DFT results

Calculations on MgO2Pb (space group P4mm, #99) with rev-vdW-DF2 yield an atomic volume of 17.5 Å3/atom.
With GGA-PBEsol, we obtain for CsHgAs3O6 (space group R3) an atomic volume of 20.0 Å3/atom.
Calculations on Mo4SeTe7 (space group P3m1) (+1% uniaxial strain along [1-100]) with DFT-LDA yield an atomic volume of 24.2 Å3/atom.
Calculations on GeSiTi (space group Fdd2, #43) (at 1.5 GPa) with GGA-PBE yield an atomic volume of 15.0 Å3/atom.
With RPBE, we obtain for BiNbO6Pb2 (space group Amm2, #38) (-3% biaxial strain in the (010) plane) (remark: doubtful: it relaxed to a cell whose proportions differ from the given one's by over 8%) an atomic volume of 18.8 Å3/atom.
Calculations on WNbS2Se2 (space group P-6m2) with optB88-vdW yield an atomic volume of 20.7 Å3/atom.
In the lab, V (Im-3m) at ambient pressure shows a volume of 13.85 Å³/atom (diffraction). Calculations on V (space group Im-3m) (at 20 GPa) with GGA-PBE yield an atomic volume of 12.3 Å3/atom.
Calculations on BNb4PS2 (space group P-3m1, #164) with SevenNet-l3i5 (machine-learned potential) yield an atomic volume of 15.3 Å3/atom.
Calculations on Lu2BiAlO6 (space group I4/m) with GGA-PBEsol yield an atomic volume of 12.5 Å3/atom.
Experiment gives FePt (P4/mmm) a volume of 13.70 Å³/atom (diffraction). With GGA-PBEsol, we obtain for iron platinum (space group Pm-3m, #221) (remark: not the ground state) an atomic volume of 13.7 Å3/atom.
With GGA-PBEsol, we obtain for PbGe3Se4 (space group Cm) (+1% biaxial strain in the (010) plane) an atomic volume of 24.0 Å3/atom.
As measured, Fe2Th (I4/mmm) at ambient pressure has a volume of 26.69 Å³/atom (diffraction). With r²SCAN+rVV10, we obtain for Fe2Th (space group Fd-3m, #227) (at 9 GPa) an atomic volume of 15.9 Å3/atom.
With rigid-ion Morse (force field), we obtain for Ba4O10Ti3 (space group Cmce, #64) (at 9 GPa) an atomic volume of 13.1 Å3/atom.
Calculations on KLaSn2O6 (space group I-42m) with MACE-MPA-0 (machine-learned potential) yield an atomic volume of 13.6 Å3/atom.
Calculations on NbNiPt (space group Imm2, #44) with GGA-PBE yield an atomic volume of 14.7 Å3/atom.
Calculations on defect chalcopyrite zinc gallium sulfide (space group I-4, #82) (+1% uniaxial strain along [100]) with PET-OMAD-S (machine-learned potential) yield an atomic volume of 20.5 Å3/atom.
Calculations on zirconium(IV) telluride (space group P-3m1, #164) with rev-vdW-DF2 yield an atomic volume of 30.9 Å3/atom.
As measured, unstrained NaS2Yb (R-3m) has a volume of 22.07 Å³/atom (diffraction). Calculations on NaS2Yb (space group R-3m, #166) (-1% uniaxial strain along [0001]) with SevenNet-0+D3(BJ) (machine-learned potential) (remark: doubtful: it relaxed to a cell whose proportions differ from the given one's by over 8%) yield an atomic volume of 21.9 Å3/atom.
When Rh2P (Fm-3m) is measured, the volume is 13.90 Å³/atom (diffraction). With GGA-PBE, we obtain for antifluorite dirhodium phosphide an atomic volume of 14.4 Å3/atom.
When K3Bi (P63/mmc) is measured, the volume is 45.17 Å³/atom (diffraction). With DFT-LDA, we obtain for hexagonal tripotassium bismuthide (space group P6_3/mmc, #194) an atomic volume of 40.6 Å3/atom.
When BaGe (Cmcm) is measured, the volume is 32.45 Å³/atom (diffraction). Calculations on BaGe (space group Cmcm) with GGA-PBE yield an atomic volume of 33.8 Å3/atom.
With GGA-PBEsol, we obtain for ZrPt2NiGe4 (space group Pm) (-2% uniaxial strain along [010]) an atomic volume of 16.4 Å3/atom.
Experiment gives unstrained Ta2O5 (Pmmm) a volume of 12.73 Å³/atom (diffraction). Calculations on ditantalum pentoxide (space group Cmmm, #65) (-1.2% biaxial strain in the (001) plane) with GGA-PBEsol yield an atomic volume of 13.5 Å3/atom.
Calculations on GeS2Sb2Te2 (space group Cm, #8) (at 0.5 GPa) with GGA-PBEsol yield an atomic volume of 27.5 Å3/atom.
Experiment gives HfO2 (Fm-3m) a volume of 11.15 Å³/atom (diffraction). With SevenNet-l3i5 (machine-learned potential), we obtain for cubic hafnium(IV) oxide an atomic volume of 10.9 Å3/atom.
With DFT-LDA, we obtain for Pb2ZrTiO6 (space group P4/mmm) (at 7.5 GPa) an atomic volume of 12.4 Å3/atom.
With GFN1-xTB (tight binding), we obtain for SnSi5 (space group P3m1) an atomic volume of 23.4 Å3/atom.
In the lab, unstrained ZnS (16-layer polytype, P63mc) shows a volume of 19.78 Å³/atom (diffraction). With PET-OMat-S (machine-learned potential), we obtain for 6H-zinc monosulfide (space group P6_3mc, #186) (-0.8% biaxial strain in the (0001) plane) an atomic volume of 20.0 Å3/atom.
Calculations on GeNi3Si3Ti (space group Pm, #6) (+3% biaxial strain in the (001) plane) with PET-OMat-S (machine-learned potential) (remark: doubtful: it relaxed to a cell whose proportions differ from the given one's by over 8%) yield an atomic volume of 13.8 Å3/atom.
With GGA-PBE, we obtain for Nb2O8RuW (space group Cmm2, #35) (+1% biaxial strain in the (001) plane) an atomic volume of 11.6 Å3/atom.
With PET-OMat-S (machine-learned potential), we obtain for O9TeW2 (space group Cmmm, #65) an atomic volume of 15.4 Å3/atom.
Measurements on InP (F-43m) find a volume of 25.27 Å³/atom (diffraction). With GGA-PBE, we obtain for wurtzite indium monophosphide an atomic volume of 26.4 Å3/atom.